DFT results

ordered Hf₀.₂₅Zr₀.₇₅N (No. 187) | RPBE | electronic density of states near the Fermi level (within about 0.4 eV) 0.277 states/eV per atom
Si2Bi3PO14 (P1) | DFT (PBEsol) | effective mass of electrons 0.62 mₑ
TiSnS2Se2 (C2/m), +3% uniaxial strain along [010], other dimensions held | DFT (PBEsol) | electronic density of states near the Fermi level (within about 0.2 eV) 0.274 states/eV per atom
ordered W₀.₅Mo₀.₅S₂ (No. 187) | LDA+SOC | effective mass of electrons 0.52 mₑ
ordered Si₀.₈₇₅Ge₀.₁₂₅ (No. 215) | r2SCAN meta-GGA | polycrystalline shear modulus in the Voigt-Reuss-Hill approximation 66.64 GPa | isotropic Young's modulus in the Voigt–Reuss–Hill (VRH) scheme 161.9 GPa | elastic stiffness c11 162.8 GPa | elastic stiffness c12 60.58 GPa | elastic stiffness c44 79.57 GPa
ordered Zr₀.₅Ti₀.₅O₂ (No. 115) | PBEsol0 | calculated minimum direct energy gap 4.728 eV [lab value: Zr0.5Ti0.5O2 (alloy, Pbcn): band gap = 3.65 eV (diffuse reflectance at room temperature)]
wurtzite cadmium sulphide, biaxially strained by -0.75% in the (0001) plane | DFT (PBEsol) | calculated Eg 0.96 eV [lab value: unstrained CdS (wurtzite, P63mc): band gap = 2.5 eV (bulk)]
GeTiO₄ (No. 150) | DFT (PBEsol) | V/N 19.4 Å³/atom